DFT results

GaAlB2N4 in No. 8 (uniaxially strained by +3% along [001], zero transverse strain) was studied in GGA-PBEsol (remark: without LO-TO splitting), where its top zone-centre optical mode equals 966 cm-1.
Al3P2As in P3m1 was studied in GGA-PBE, where its directional harmonic mean hole mass ⟨1/m_h*⟩⁻¹ equals 0.309 m_e, its Voigt–Reuss–Hill shear modulus equals 44.47 GPa, its Hill-averaged Young's modulus equals 111.9 GPa, its stiffness matrix element C11 equals 144.7 GPa and its stiffness matrix element C12 equals 47.89 GPa.
Al2InGaO6 in P-6m2 was studied in GGA-PBEsol, where its volumetric mass density equals 5.099 g/cm³, its mean nearest-neighbour distance equals 1.975 Å, its unit-cell edge length a equals 3.251 Å, its c equals 11.90 Å and its average distance from the Al site to its 6 nearest neighbors equals 2.070 Å.
In the lab, LiInO2 (I41/amd) shows an optical gap of 4.0 eV (from a Tauc plot, at an unstated temperature, by diffuse reflectance, on a powder). LiInO2 in P4/mmm (started as P4/mmm) was studied in HSEsol (remark: doubtful: so small a gap may close between the k-points), where its theoretical band gap equals 0.02 eV.
Within PBE+D3(BJ), AlBP2 in P-6m2 is found to have a volume per atom of 23.0 Å^3/atom.
Within GGA-PBEsol, SiO2 (silica) in No. 33 (uniaxially strained by +3.6% along [001], zero transverse strain) (remark: doubtful) is found to have a directional harmonic mean hole mass ⟨1/m_h*⟩⁻¹ of 2.720 m_e.
half-Heusler DyPtBi ((001) in-plane biaxial strain of -0.75%) was studied in GGA-PBE (remark: doubtful: the result may have an error that comes from the set-up or the analysis), where its density of states within about 0.2 eV of the Fermi energy equals 2.682 states/eV per atom, its Fermi velocity averaged over the Fermi surface equals 0.572 10⁵ m/s and its spin polarisation near the Fermi level equals -91.43 %.
InGa3Al2P6 in Pm (+1.5% uniaxial strain along [010], other dimensions held) was studied in GW (G0W0 from PBE), where its theoretical direct gap E_g,dir equals 2.189 eV.
In experiments on LaB6 (Pm-3m), the highest zone-centre phonon is 1258 cm⁻¹ (A1g, highest Raman-active mode, Raman scattering). LaB6 (lanthanum hexaboride) in No. 221 was studied in GGA-PBEsol (remark: without LO-TO splitting), where its top zone-centre optical mode equals 1292 cm-1.
Within DFT-LDA, ScAu2P2As in No. 187 (remark: doubtful: it includes the strain energy of another functional's geometry) is found to have a heat of formation of -0.12 eV atom⁻¹.
ZrSi2Ge3 in No. 156 was studied in GGA-PBEsol, where its theoretical band gap equals 0.15 eV.
Within GGA-PBEsol, TaNbP2 in No. 44 is found to have a unit-cell edge length a of 3.307 Å, a lattice constant b of 3.321 Å, a c of 11.29 Å, a volumetric mass density of 8.992 g/cm³, a mean nearest-neighbour distance of 2.513 Å and a shortest P–X distance (X in the first shell) of 2.513 Å.
AgCu7O4 in No. 10 ((010) in-plane biaxial strain of +0.75%) was studied in GGA-PBEsol, where its theoretical band gap equals 0.53 eV.
Within rev-vdW-DF2, H2S in P42nm is found to have an electron band mass of 0.36 m_e.
Within MACE-MPA-0 (machine-learned potential), AgIn in No. 221 is found to have a heat of formation of 0.02 eV atom⁻¹.
Experiment gives unstrained CdSe (zincblende, F-43m) a zone-centre TO phonon of 169 cm⁻¹ (300 K). zinc blende cadmium selenide (in the CdS lattice) was studied in GGA-PBEsol (remark: without LO-TO splitting), where its top zone-centre optical mode equals 208 cm-1.